Calculated properties

Compound & Space group & Functional & Result & measured \\
\hline
K$_{2}$U(BO$_{3}$)$_{2}$ & R$\bar{3}$m, #166 & r2SCAN+U & in-plane (ab) electron effective mass 2.1 m_e; electron mass parallel to the c-axis 3.4 m_e & - \\
Ni$_{2}$AgAl$_{3}$ & P4/mmm, #123 & r²SCAN & number of electrons in occupied 3d states per Ni atom 9.0; occupied Ni 3d band centre relative to E$_{F}$ -2.47 eV; number of electrons in occupied 4d states per Ag atom 9.7; occupied Ag 4d band centre relative to E$_{F}$ -6.05 eV; number of electrons in occupied 3p states per Al atom 2.4; occupied Al 3p band centre relative to E$_{F}$ -4.52 eV & - \\
Y2In9Sn & P4/mmm & r²SCAN & L* (CIELAB colour) 92; a* (CIELAB colour) -2; color parameter b* 4; C* 5 & - \\
ZrNb$_{5}$ & Cmmm, #65 & r²SCAN & plasma energy ħω_p 6.54 eV; rms electron group velocity at E$_{F}$ 4.50 ×10⁵ m/s; bulk resistivity × electron mean free path 5.66 ×10⁻¹⁶ Ω m²; smallest intraband plasma frequency 6.14 eV; ω$_{p}$,max 7.18 eV; ρλ along the most favorable axis 4.61 ×10⁻¹⁶ Ω m² & - \\
K$_{2}$TeBr$_{2}$Cl$_{4}$ & I4/m, #87 & r2SCAN+SOC & SOC-induced valence-band spin splitting 0.00 meV; valence-band spin-splitting coefficient α 0.00 eV Å; spin-orbit-induced spin splitting in the conduction band 0.00 meV; conduction band spin splitting parameter α$_{c}$ 0.00 eV Å & - \\
rubidium hydrosulfide & P2$_{1}$/m, #11 & r2SCAN+rVV10 & mean Bader charge on rubidium atoms 0.82 e; mean Bader charge on hydrogen atoms -0.12 e; mean Bader charge on sulfur atoms -0.70 e & - \\
cubic LaAlO3 & Pm-3m & r²SCAN & pressure coefficient of the band gap dE_g/dP 10.2 meV/GPa; calculated change in band gap per unit volumetric strain -2.16 eV; calculated logarithmic volume derivative of the minimum direct bandgap -1.05 eV; bulk modulus B 212 GPa & LaAlO3 (rhombohedral perovskite, R-3c): bulk modulus = 177 GPa (XRD) \\
PaSnI$_{6}$ & C2/m, #12 & r2SCAN+rVV10 shifted to the HSE06 gap & refractive index along the b axis at 589 nm 2.15; n at 589 nm along the indicatrix axis 44° from the crystallographic c axis 2.28; real part of the refractive index at 589 nm with the electric field 25° off the a axis 2.30 & - \\